Calculated properties

PBE gives CaPbAl4Te8 (P422) a lattice parameter along the a axis of 8.215 Å, a cell parameter along the c axis of 6.757 Å, a crystal density of 5.010 g/cc and an average nearest-neighbor distance of 2.765 Å.
r2SCAN gives ordered In0.5Ga0.5AlO3 (R3) (R3 chemical order, 25% hetero-pairs) a lattice parameter along the a axis of 4.997 Å, a cell parameter along the c axis of 13.56 Å, a crystal density of 5.682 g/cc and an average nearest-neighbor distance of 1.908 Å.
PBE gives LiInSeTe (P3m1) a lattice parameter along the a axis of 4.116 Å, a cell parameter along the c axis of 6.801 Å, a crystal density of 5.464 g/cc and an average nearest-neighbor distance of 2.879 Å.
PBE+U gives tetragonal double perovskite Sr2NiOsO6 a lattice parameter along the a axis of 5.587 Å and a cell parameter along the c axis of 8.046 Å.
PBE+D3(BJ) gives InVTe3 (P3m1) (biaxial ε_∥ = +2%, (0001) plane) a lattice parameter along the a axis of 4.192 Å, a cell parameter along the c axis of 9.905 Å, a crystal density of 6.042 g/cc, an average nearest-neighbor distance of 2.779 Å, a shortest Te–X distance (X in the first shell) of 2.767 Å and a distance from Te to its farthest first-shell neighbor of 2.811 Å.
PBE predicts that MnFe3PdNi3 (P4mm) has a lattice parameter along the a axis of 2.620 Å, a cell parameter along the c axis of 14.26 Å, a crystal density of 8.568 g/cc, an average nearest-neighbor distance of 2.534 Å, a shortest Pd–X distance (X in the first shell) of 2.620 Å and a distance from Pd to its farthest first-shell neighbor of 2.737 Å.
PBE gives HfTiS4 (Cmmm) (+1.5% biaxial strain in the (001) plane) a lattice parameter along the a axis of 8.572 Å, a b of 8.647 Å, a cell parameter along the c axis of 3.530 Å, a crystal density of 4.500 g/cc, an average nearest-neighbor distance of 2.451 Å and a shortest Ti–X distance (X in the first shell) of 2.406 Å.
r2SCAN gives ordered Ba0.5Sr0.5ZrO3 (P4/mmm) (biaxial ε_∥ = +2%, (001) plane) a lattice parameter along the a axis of 4.262 Å, a cell parameter along the c axis of 8.279 Å, a crystal density of 5.559 g/cc, an average nearest-neighbor distance of 2.270 Å, a shortest O–X distance (X in the first shell) of 2.045 Å and a distance from O to its farthest first-shell neighbor of 2.131 Å.
r2SCAN gives ordered W0.25Mo0.75N (C2/m) (uniaxial [010] strain of -1.5%) a lattice parameter along the a axis of 12.45 Å, a b of 2.811 Å, a cell parameter along the c axis of 4.969 Å, a crystal density of 10.98 g/cc, an average nearest-neighbor distance of 2.159 Å and a shortest N–X distance (X in the first shell) of 2.149 Å.
PBE predicts that Li2MnFeO4 (P2) (-1% biaxial strain in the (001) plane) has a lattice parameter along the a axis of 2.855 Å, a b of 5.855 Å, a crystal density of 4.313 g/cc, an average nearest-neighbor distance of 1.985 Å, a shortest O–X distance (X in the first shell) of 1.911 Å and a lattice strain perpendicular to the (001) planes of 1.213 %.
PBE gives tetragonal BaNi2As2 (uniaxial [001] strain of +2%) a lattice parameter along the a axis of 4.128 Å, a cell parameter along the c axis of 12.09 Å, a crystal density of 6.519 g/cc, an average nearest-neighbor distance of 2.586 Å, a shortest As–X distance (X in the first shell) of 2.366 Å and a distance from As to its farthest first-shell neighbor of 2.366 Å. Experiment gives unstrained BaNi2As2 (I4/mmm) a = 4.142 Å.
PBEsol predicts that ordered Au3Ga0.5Al0.5F6 (R-3m) (at a pressure of 20 GPa) has a lattice parameter along the a axis of 6.022 Å, a cell parameter along the c axis of 22.71 Å, a crystal density of 10.52 g/cc, an average nearest-neighbor distance of 1.961 Å, a shortest Ga–X distance (X in the first shell) of 1.849 Å and a distance from Ga to its farthest first-shell neighbor of 1.849 Å.
rVV10 predicts that GaInNSb (P3m1) has a lattice parameter along the a axis of 3.311 Å, a cell parameter along the c axis of 26.71 Å, a crystal density of 6.291 g/cc, an average nearest-neighbor distance of 2.450 Å, a shortest Sb–X distance (X in the first shell) of 2.748 Å and a distance from Sb to its farthest first-shell neighbor of 3.817 Å.
PBEsol predicts that ordered Sn0.625Si0.375 (P1) (biaxial ε_∥ = -2.4%, (001) plane) has a lattice parameter along the a axis of 6.050 Å, a b of 6.335 Å, a cell parameter along the c axis of 6.546 Å, a crystal density of 5.657 g/cc, an average nearest-neighbor distance of 2.539 Å and a shortest Sn–X distance (X in the first shell) of 2.577 Å.
PBEsol gives ordered Ta1.5Nb0.5O5 (Pm) (at a pressure of 20 GPa) a lattice parameter along the a axis of 3.794 Å, a b of 3.732 Å, a cell parameter along the c axis of 12.59 Å, a crystal density of 7.410 g/cc, an average nearest-neighbor distance of 1.859 Å and a shortest O–X distance (X in the first shell) of 1.787 Å.
r2SCAN predicts that ordered KTa0.5Nb0.5O3 (R3m) (biaxial ε_∥ = -3%, (11-20) plane) has a lattice parameter along the a axis of 5.567 Å, a cell parameter along the c axis of 13.48 Å, a crystal density of 6.018 g/cc, an average nearest-neighbor distance of 2.074 Å, a shortest K–X distance (X in the first shell) of 2.667 Å and a distance from K to its farthest first-shell neighbor of 2.893 Å.
PBEsol gives layered perovskite Sr2MoO4 (biaxial ε_∥ = +3%, (001) plane) a lattice parameter along the a axis of 3.995 Å, a cell parameter along the c axis of 12.55 Å, a crystal density of 5.559 g/cc, an average nearest-neighbor distance of 2.126 Å, a shortest Mo–X distance (X in the first shell) of 1.998 Å and a distance from Mo to its farthest first-shell neighbor of 2.053 Å. In experiments on unstrained Sr2MoO4 (K2MgF4 type, I4/mmm), a = 3.92, c = 12.84 Å.
PBE gives Sr2TiNbO6 (P4/mmm) a lattice parameter along the a axis of 4.007 Å, a cell parameter along the c axis of 8.007 Å, a crystal density of 5.322 g/cc, an average nearest-neighbor distance of 2.149 Å, a shortest Ti–X distance (X in the first shell) of 1.993 Å and a distance from Ti to its farthest first-shell neighbor of 2.004 Å.
PBE+D3(BJ) predicts that CdI2-type tin diselenide (biaxial ε_∥ = -1%, (0001) plane) has a lattice parameter along the a axis of 3.796 Å, a cell parameter along the c axis of 6.064 Å, a crystal density of 6.070 g/cc, an average nearest-neighbor distance of 2.716 Å, a shortest Se–X distance (X in the first shell) of 2.716 Å and a distance from Se to its farthest first-shell neighbor of 2.716 Å. In the lab, unstrained SnSe2 (CdI2 type (C6), P-3m1) shows a = 3.811 Å. In the lab, unstrained SnSe2 (trigonal, P-3m1) shows a density of 6.01 g/cm³.
PBE predicts that Ga6PAs5 (Cm) (biaxial ε_∥ = -1.5%, (001) plane) has a lattice parameter along the a axis of 6.882 Å, a b of 11.92 Å, a cell parameter along the c axis of 7.015 Å, a crystal density of 5.030 g/cc, an average nearest-neighbor distance of 2.425 Å and a shortest Ga–X distance (X in the first shell) of 2.380 Å.
PBE+D3(BJ) predicts that W3VS7Se (P3m1) has a lattice parameter along the a axis of 3.168 Å, a cell parameter along the c axis of 24.08 Å, a crystal density of 7.186 g/cc and an average nearest-neighbor distance of 2.403 Å.
PBEsol gives CsKHfF6 (P3m1) (biaxial ε_∥ = +1.2%, (0001) plane) a lattice parameter along the a axis of 6.241 Å, a cell parameter along the c axis of 4.802 Å, a crystal density of 4.762 g/cc, an average nearest-neighbor distance of 2.194 Å, a shortest Cs–X distance (X in the first shell) of 3.017 Å and a distance from Cs to its farthest first-shell neighbor of 3.164 Å.
PBE gives Sr3SiSe (P3m1) (at a pressure of 1 GPa) a lattice parameter along the a axis of 4.929 Å, a cell parameter along the c axis of 7.995 Å, a crystal density of 3.652 g/cc, an average nearest-neighbor distance of 3.112 Å, a shortest Sr–X distance (X in the first shell) of 2.923 Å and a distance from Sr to its farthest first-shell neighbor of 3.836 Å.
PBE gives α-NaVO3 (C2/c) (-2% biaxial strain in the (001) plane) a lattice parameter along the a axis of 10.61 Å, a b of 9.592 Å, a cell parameter along the c axis of 5.994 Å, a crystal density of 2.815 g/cc, an average nearest-neighbor distance of 1.825 Å and a shortest Na–X distance (X in the first shell) of 2.328 Å. When NaVO3 (C2/c) is measured, a = 10.543, b = 9.458, c = 5.876 Å (powder XRD, on the paper's own axes). When unstrained NaVO3 (α, monoclinic, C2/c) is measured, the density is 2.91 g/cm³ (single crystal, directly measured).